Computed values

crystal & symmetry & case & theory & remark & result & experiment \\
\hline
sodalite-type MgO(001) & - & thickness t = 9.4 Å & HSE06@PBE & - & calculated band gap 2.07 eV & bulk MgO (Fm-3m): band gap = 8.0 eV (probably optical gap) \\
tetragonal SnZr₂SiO₈(100) & I4̄m2 & thickness t = 6.8 Å & HSE06@PBE & - & electron affinity 4.42 eV & - \\
rhombohedral AlAgTe₂(112̄0) & R3̄m & thickness t = 8.2 Å & PBE & - & calculated band gap 2.14 eV & bulk AlAgTe2 (I-42d): band gap = 2.27 eV (300 K, room-temperature measurement quoted from Tell et al.) \\
triclinic Pb₂Li₆NaKO₈ & P1 & Ag incorporated on the Li sublattice (Ag_Li) (site 5 of 6), 1 of 12 replaced & optB88-vdW & - & calculated gap between filled and empty levels 1.188 eV & - \\
FePd & R-3m & (11-20) surface, 5.3 Å film & PBE & - & net moment 1.64 μB per atom & - \\
orthorhombic SnTiMgO₅ & Cmc2₁ & - & LDA & - & mean distance from Sn to its 6 nearest neighbours 2.054 Å & - \\
hexagonal GaInTe₂ & P6₃mc & - & PBE+D3(BJ) & doubtful: the gap is so narrow that the bands may be crossed or inverted & calculated smallest direct gap 0.217 eV & - \\
cubic Mo₃Sb₇ & Im3̄m & Sn incorporated on the Sb sublattice (Sn_Sb) (7-fold site), 7.14% Sn doping & WC & - & density of states within about 0.4 eV of the Fermi level 0.896 states/eV per atom & - \\
monoclinic TiZr₂HfSi₄ & Pm & Nb incorporated on the Zr sublattice (Nb_Zr) (site 1 of 2), 12.5% Nb doping & PBEsol & - & density of states within about 0.4 eV of the Fermi level 0.355 states/eV per atom & - \\
GeBiSbTe₄ & - & As incorporated on the Te sublattice (As_Te) (next to 3 Bi and 3 Sb) in a sheet, 25% As doping & r2SCAN & doubtful & work function 5.27 eV & - \\
hexagonal Ga₂InN₃ & P6₃mc & neutral vacancy on the N sublattice (V_N) (next to 1 Ga and 3 In), calculated in a cell of 36 atoms & PBEsol & - & mean outward shift of the defect site's first shell of neighbours -0.070 Å; largest shift of a host atom 0.199 Å & - \\
rhombohedral Co₁₂IrFe & R3̄ & - & revTPSS & doubtful: it includes the strain energy of another functional's geometry & energy of mixing from IrCo6 and FeCo6 in the R-3 structure -3.478 meV/atom & - \\
orthorhombic TiSi & Cmmm & neutral Ti-on-Si antisite defect (Ti_Si), 32-atom cell, Si-rich growth conditions & LDA & doubtful: it includes the strain energy of another functional's geometry & defect formation energy 1.54 eV & - \\
SiC & R3m & (11-20) surface, 6.2 Å film & PBEsol & - & work function 4.84 eV & SiC (phase not stated): work function = 3.5 eV (thermionic emission) \\
TaMnGe4 & C2/m & (100) surface, 16.3 Å film & PBEsol & - & density of states within about 0.2 eV of the Fermi level 0.490 states/eV per atom; spin polarisation near the Fermi level 0.81 %; largest spin moment on one atom 1.728 μB & - \\
tetragonal TiZrO₄ & I4₁md & - & PBEsol & - & hole mass (harmonic mean over directions) 2.126 m_e; highest zone-centre vibration of the computed cell 786.8 cm⁻¹ & - \\